Computed values

Task: estimate the r²SCAN result for ScMgPd3 (I4mm).
Answer: calculated density 7.86 g/cm^3, decomposition energy (negative if stable) 105 meV atom⁻¹, cohesive energy 4.35 eV per atom and total DOS at the Fermi energy 0.41 per eV per atom

Q: What does r²SCAN+rVV10 give for orthorhombic Sn2PtCs2 (Cmmm)?
A: The magnetization M is 0.00 Bohr magnetons per atom.

Q: What does derived from harmonic phonons (r²SCAN+U, with PBEsol+U's Born charges) give for FeO (C2/c)?
A: The harmonic C_V per unit volume at 298 K from r2SCAN with a Hubbard U correction is 3.38 MJ/(m³·K).

Task: estimate the r²SCAN result for BaMgAsH (P3m1).
Answer: formation enthalpy -1.00 eV per atom

Task: estimate the r²SCAN result for cubic Cr3Sc2O12 (P2_13).
Answer: high-frequency dielectric constant ε_∞ 3.46, frequency of the lowest-lying optical mode 51 cm^-1, frequency of the highest optical mode at the Γ point (LO–TO splitting included) 1055 cm^-1, maximum refractive index n over all polarization directions 1.86 and maximum principal value of the scandium Born effective charge tensor 6.94 e

Task: estimate the r²SCAN, from the Fermi surface result for antiperovskite NiFe3N.
Answer: mean intraband plasma frequency 3.66 eV

Q: What does crystal optics for second-harmonic generation (r²SCAN's bands, shifted to HSE06's gap) give for CsPb(CO3)F (P-6m2)?
A: The minimum phase-matchable second-harmonic wavelength λ_SH is 304 nm and the Δn at 1064 nm is 0.129.

Q: What does a calculation of effective masses (r²SCAN on HSE06+D3's structure, without spin-orbit coupling) give for rhombohedral AlGeSe (R-3m)?
A: The average hole effective mass is 0.41 m₀, the electron density-of-states effective mass is 1.69 m₀, the effective electron mass m_n* in the direction of lowest mass is 0.48 m₀, the heaviest principal electron mass is 0.64 m₀, the vertical energy gap from the conduction band edge to the next band up is 0.37 eV and the hole DOS mass is 1.63 m₀.

Q: What does r²SCAN+rVV10 give for monoclinic In2AgTe3I (Cm)?
A: The magnetization M is 0.00 Bohr magnetons per atom.

Q: What does GGA-PBEsol give for trigonal SnSbTe (P3m1)?
A: The V/N is 30.8 Å³/atom.

Q: What does r²SCAN give for cubic RhLuNaH6 (F-43m)?
A: The formation enthalpy is -0.48 eV per atom.

Q: What does GGA-PBE give for orthorhombic GaVRu2 (Cmcm)?
A: The lowest antisite pair formation energy is 0.26 eV.

Task: estimate the r²SCAN result for rhombohedral Sn3Se2I2 (R-3m).
Answer: electron effective mass 0.32 m₀

Q: What does a learned potential, harmonic, on a structure that the potential relaxed and DFT didn't give for tetragonal HfH (P4/nmm) (element: H)?
A: The wavenumber of the lowest-lying q = 0 optical phonon computed with an ML potential (negative for an unstable mode) is 119 cm^-1, the MLIP highest zone-center phonon frequency without the non-analytical correction is 1200 cm^-1, the MLIP-predicted frequency of the softest cell-doubling mode (negative for an unstable mode) is 65 cm^-1, the frequency of the most unstable phonon mode with a machine-learned interatomic potential (negative, or 0 if all modes are stable) is 0 cm^-1, the maximum phonon frequency (machine-learning potential) is 1219 cm^-1 and the average vibrational frequency calculated with a machine-learned force field is 627 cm^-1.

Task: estimate the r²SCAN result for tetragonal AgPd5P (P4/mmm).
Answer: width of the hyperbolic energy window 0.00 eV, CIELAB chroma 3, L* 79, colour coordinate a* 1, b* (yellowness/blueness) 3 and lowest plasma energy E_p over electric-field directions 4.89 eV

Q: What does Boltzmann equation in r²SCAN give for LT-PtTiGe (temperature: 300)?
A: The average lattice thermal conductivity at 300 K (r2SCAN) is 27.1 W/(m K).

Q: What does r²SCAN give for monoclinic KGeSiH (P2_1/m)?
A: The formation enthalpy is -0.16 eV per atom.

Task: estimate the r²SCAN+rVV10 result for B1 ScSe.
Answer: formation enthalpy -1.83 eV per atom

Task: estimate the QSGW result for Ba2NI (P-3m1).
Answer: computed VBM–CBM gap 3.20 eV

Task: estimate the PBE, static, by perturbation theory result for LiBH4 (I-4).
Answer: static powder SHG coefficient 0.34 pm/V and maximum co-polarised NLO coefficient d in the static limit 0.47 pm/V

Task: estimate the HSE result for orthorhombic GeBrF (Pnma).
Answer: computed VBM–CBM gap 4.07 eV

Q: What does r²SCAN give for monoclinic CoYC2 (Cc)?
A: The formation enthalpy is -0.39 eV per atom.

Q: What does r²SCAN give for orthorhombic Li2NaBO3 (Imm2)?
A: The magnetization M is 0.00 Bohr magnetons per atom.

Task: estimate the r²SCAN result for hexagonal Ru2Tc (P6_3/mmc).
Answer: V/N 13.7 Å³/atom

Q: What does r²SCAN+D4 give for monoclinic AuSeCl (P2_1/c)?
A: The formation enthalpy is -0.30 eV per atom.

Q: What does HSE give for MgSnGeTe3 (P3m1)?
A: The computed minimum direct band gap is 0.86 eV.

Q: What does r²SCAN+rVV10 give for monoclinic PdBr2F (C2)?
A: The highest magnetic moment on any atom is 1.09 μB, the μ_0M_s is 0.00 T and the energetic preference for ferromagnetism over the lowest-lying alternative ordering is -15 meV per magnetic atom.

Q: What does r²SCAN+rVV10 give for rhombohedral SnPbS2 (R3m)?
A: The electron effective mass is 0.16 m₀.

Task: estimate the HSE result for orthorhombic AlGa2InSb4 (Pmn2_1).
Answer: computed VBM–CBM gap 0.82 eV

Task: estimate the r²SCAN result for cubic CuPd2Mn (Fm-3m).
Answer: highest magnetic moment on any atom 4.12 μB, μ_0M_s 0.96 T, Fermi-level spin polarization magnitude 10 % and energetic preference for ferromagnetism over the lowest-lying alternative ordering 7 meV per magnetic atom

Task: estimate the Boltzmann equation in r²SCAN result for wurtzstannite SnZnCu2S4.
Answer: average lattice thermal conductivity at 300 K (r2SCAN) 8.84 W/(m K)
When SnZnCu2S4 (I-4) is measured, the thermal conductivity is 5.1 W/(m K) (single crystal, 295 K, 3-omega method).

Task: estimate the r²SCAN result for tetragonal Al5Hf (P4/mmm).
Answer: magnetization M 0.00 Bohr magnetons per atom